Simulation summary

According to HSE06, zinc-blende ZnS (space group F-43m, #216) (biaxial ε$_{∥}$ = -3%, (001) plane) has a calculated minimum direct band gap of 3.508 eV. In the lab, unstrained ZnS (β, F-43m) shows a band gap of 3.6 eV (0 K).

At the PBEsol level, B1 HfN shows a C$_{44}$ of 126.3 GPa, a Poisson's ratio from the Hill-averaged bulk and shear moduli of 0.254, an aggregate compressional wave velocity V$_{P}$ of 6.090 km s⁻¹, a transverse sound velocity v$_{t}$ of the polycrystalline aggregate of 3.496 km s⁻¹ and a θ$_{D}$^el of 514.9 K. Measurements on it find a C44 of 150 GPa (295 K, neutron scattering), a Poisson's ratio of 0.25 (cubic) and a Debye temperature of 421 K (calorimetric).

At the MS2 level, LaB$_{6}$ (space group Pm-3m, #221) shows an average volume per atom of 10.1 Å³/atom. In experiments on it, the volume is 10.26 Å³/atom (diffraction).

At the TPSS level, wurtzite BeO (space group P6$_{3}$mc, #186) shows an average volume per atom of 7.0 Å³/atom. When it is measured, the volume is 6.90 Å³/atom (diffraction).

According to PBEsol, GaBAs$_{2}$ (space group P-4m2, #115) (biaxial ε$_{∥}$ = -2%, (001) plane) has an average volume per atom of 17.5 Å³/atom.

According to optB86b-vdW, L12 LuPt$_{3}$ (space group Pm-3m, #221) (remark: without LO-TO splitting) has a highest-frequency Γ mode without LO–TO splitting of 168 cm⁻¹.

At the PBE level, rock-salt AgBr (space group Fm-3m, #225) shows an average volume per atom of 24.9 Å³/atom. Experimentally, it has a volume of 24.04 Å³/atom (diffraction).

At the PBEsol on HSE06 bands + spin-orbit coupling level, rock-salt MgSe (under +3.6% shear between [110] and [001]) shows a mean mobility of electrons over crystal directions at room temperature of 144.2 cm2/V·s and a direction-averaged hole drift mobility at room temperature of 42.55 cm2/V·s.

At the PBEsol level, LiGa (space group Fd-3m, #227) (biaxial ε$_{∥}$ = -2%, (001) plane) (remark: doubtful) shows an average volume per atom of 14.3 Å³/atom. Experimentally, unstrained LiGa (Fd-3m) has a volume of 14.54 Å³/atom (diffraction).

According to PET-OMAD-S (machine-learned potential), InScN2 (space group P3m1) (remark: without LO-TO splitting) has a highest-frequency Γ mode without LO–TO splitting of 574 cm⁻¹.

At the PBEsol level, NaTlO$_{2}$ (space group R-3m, #166) (at 4.5 GPa) shows a lattice parameter a of 3.329 Å, a lattice parameter c of 16.06 Å, a calculated density of 8.387 g/cm³, an average nearest-neighbor distance ⟨d$_{NN}$⟩ of 2.315 Å, a shortest center-to-vertex distance in the O coordination polyhedron of 2.286 Å and a d$_{max}$ from O to its first coordination shell of 2.400 Å. As measured, NaTlO2 (α-NaFeO2 type, R-3m) at ambient pressure has a = 3.35, c = 16.52 Å.

At the PBEsol level, ordered Si$_{0.5}$Sn$_{0.5}$ (space group P6$_{3}$mc, #186) (biaxial ε$_{∥}$ = +1.5%, (0001) plane) shows a minimum optical phonon frequency ω$_{min}$ at the Γ point (imaginary modes negative) of 46.03 cm⁻¹.

According to r2SCAN+D4, rhombohedral Al$_{4}$C$_{3}$ (space group R-3m, #166) ((0001) biaxial strain, ε$_{∥}$ = +1%, ε$_{⊥}$ = 0) has a calculated minimum direct band gap of 2.362 eV.

According to HSE06@PBE, AlH$_{3}$ (space group R-3c, #167) (at 1.5 GPa) has a calculated bandgap of 3.76 eV. In the lab, AlH3 (R-3c) at ambient pressure shows an optical gap of 3.72 eV (powder, UV-vis diffuse reflectance absorption edge).

According to r²SCAN, TaNbC (space group P3m1, #156) has an E$_{form}$ of -0.68 eV per atom.

According to revTPSS, Ba (space group Im-3m) (remark: doubtful) has an average Fermi velocity of 3.476 10⁵ m/s.

According to HSE06@PBE, ZnGa$_{2}$O$_{4}$ (space group Fd-3m, #227) (constrained to the ZnAl$_{2}$O$_{4}$ lattice) has a calculated bandgap of 5.11 eV.

At the optB88-vdW level, B2 CoAl (+1% [001] uniaxial strain) (remark: doubtful) shows an average Fermi velocity of 2.840 10⁵ m/s.

At the PBEsol level, hcp Hf (space group P6$_{3}$/mmc, #194) (under +4.5% shear between [0001] and [11-20]) shows an electron-phonon resistivity at 300 K of 33.9 μΩ cm. In the lab, unstrained Hf (hcp, P63/mmc) shows a resistivity of 35.1 μΩ cm (293 K).

According to optB88-vdW, hexagonal close-packed Re has an average volume per atom of 15.0 Å³/atom. Experimentally, Re (P63/mmc) has a volume of 14.71 Å³/atom (diffraction).

At the PBE level, Zn$_{3}$STe$_{2}$ (space group I-4m2, #119) shows an E$_{form}$ of -0.53 eV per atom.

At the GW (G₀W₀@PBEsol) level, BN (space group Fmm2) (-0.5% biaxial strain in the (010) plane) shows a calculated minimum direct band gap of 6.300 eV. As measured, BN (hexagonal (layered), P63/mmc) has a smallest direct gap of 6.42 eV (film, 300 K, photocurrent excitation spectroscopy).

According to r²SCAN, ordered In$_{0.5}$Al$_{0.5}$N (space group R3m, #160) (biaxial ε$_{∥}$ = +1.6%, (0001) plane) has an average volume per atom of 13.2 Å³/atom.

At the PBEsol on HSE06 bands + spin-orbit coupling level, ordered Ga$_{0.5}$In$_{0.5}$N (space group R-3m, #166) shows a mean mobility of electrons over crystal directions at room temperature of 593.9 cm2/V·s, an ab-plane electron mobility μ$_{e}$ at room temperature of 586.9 cm2/V·s, an electron mobility μ$_{e}$ in the c direction at room temperature of 608.0 cm2/V·s, a direction-averaged hole drift mobility at room temperature of 74.92 cm2/V·s, a μ$_{h}$ (⊥ c, 300 K) of 58.22 cm2/V·s and a hole mobility along the c axis at room temperature of 108.3 cm2/V·s.

At the PBEsol level, ilmenite-type MgGeO$_{3}$ (at 4 GPa) shows a lattice parameter a of 4.932 Å, a lattice parameter c of 13.63 Å, a calculated density of 5.030 g/cm³, an average nearest-neighbor distance ⟨d$_{NN}$⟩ of 1.890 Å, a shortest center-to-vertex distance in the Ge coordination polyhedron of 1.862 Å and a d$_{max}$ from Ge to its first coordination shell of 1.951 Å. Experimentally, MgGeO3 (hexagonal, R-3) at ambient pressure has a = 4.94, c = 13.76 Å (single crystal). Experimentally, MgGeO3 (ilmenite, R-3) at ambient pressure has a density of 4.97 g/cm³.

According to PBE, AlB2-type ScB$_{2}$ has a calculated bandgap of 0.00 eV. Experimentally, it has a band gap of 0 eV (a metal, no gap).

At the PET-OMAD-S (machine-learned potential) level, B3 ZnO shows an average κ$_{L}$ at room temperature of 50.82 W m⁻¹ K⁻¹ and a directionally averaged lattice thermal conductivity at room temperature without isotope scattering of 56.34 W m⁻¹ K⁻¹. When ZnO (P63mc) is measured, the thermal conductivity is 0.6 W/(cm K).

At the PBE level, Cu3Au-type ZrIr$_{3}$ shows an average volume per atom of 15.7 Å³/atom. In the lab, it shows a volume of 15.29 Å³/atom (diffraction).

At the PBEsol level, ordered Cd$_{0.5}$Zn$_{0.5}$S (space group P3m1, #156) shows a calculated density of 4.572 g/cm³, an average nearest-neighbor distance ⟨d$_{NN}$⟩ of 2.375 Å, a lattice parameter a of 3.940 Å, a lattice parameter c of 6.535 Å and an average distance from the S site to its 4 nearest neighbors of 2.429 Å.

According to LDA, Y$_{2}$ScInN$_{4}$ (space group R-3m, #166) has a harmonic average of the effective mass of holes over crystal directions of 0.541 m_0.

At the PBEsol level, ordered Cd$_{0.5}$Zn$_{0.5}$ (space group Fd-3m, #227) shows an electronic DOS in a window of about ±0.2 eV centered on the Fermi energy of 0.359 states/eV per atom, an average Fermi velocity of 15.31 10⁵ m/s, an isotropically averaged Drude plasma energy of 11.03 eV and a direction-averaged ρλ of 6.278 10⁻¹⁶ Ω m².

At the r²SCAN level, B11 ZrAg shows an average volume per atom of 20.0 Å³/atom. As measured, it has a volume of 19.85 Å³/atom (diffraction).